Simulation summary

Compound; Space group; System; Method; Volume [Å³ per atom]; experiment
BaCaTi₂O₆; Imm2; uniaxially strained by -3% along [100]; SevenNet-0 (machine-learned potential); 12.6; -
In4Ga4SSe7; P3m1; at 2 GPa; DFT-LDA; 23.9; -
15R-carborundum; -; -; DFT (PBE); 10.5; SiC (P3m1): volume 10.34 Å³/atom (diffraction)
WZ indium(III) arsenide; -; -; MACE-MPA-0 (machine-learned potential); 29.7; InAs (F-43m): volume 27.79 Å³/atom (diffraction)
Cd₂AsCl; P3m1; -; PBE+D3(BJ); 29.5; -
hexagonal titanium diboride; -; -; DFT (PBE); 8.5; volume 8.59 Å³/atom (diffraction)
rock-salt VN; Fm-3m; -; GFN1-xTB (tight binding); 8.3; volume 8.77 Å³/atom (diffraction)
CoNiGeSi; P2₁; uniaxially strained by +2.4% along [010]; PET-OMAD-S (machine-learned potential); 11.6; -
In5P3Bi2; I-4m2; -; DFT (PBE); 31.9; -
CuAu-ordered GaInSb₂; -; pressurized to 4 GPa; MACE-MPA-0 (machine-learned potential); 30.5; -
zirconium titanate; P4̄m2; -; DFT (PBEsol); 10.4; -
Y₂ScInN₄; R3m; -1.5% isotropic strain within the (0001) plane; PET-MAD-S 1.6 (machine-learned potential); 13.0; -
CoPt₃Al₆; P3m1; +2.4% isotropic strain within the (0001) plane; SevenNet-0 (machine-learned potential); 16.1; -
strontium tin oxide; Pm3̄m; pressurized to 10 GPa; PW91; 12.9; SrSnO3 (Pnma) at ambient pressure: volume 13.07 Å³/atom (diffraction)
W4MoCAs4; P3m1; -; PET-OMat-S (machine-learned potential); 15.1; -
PtSn₄; Ccce; +1.5% isotropic strain within the (001) plane; rSCAN; 24.3; unstrained PtSn4 (Ccce): volume 23.39 Å³/atom (diffraction)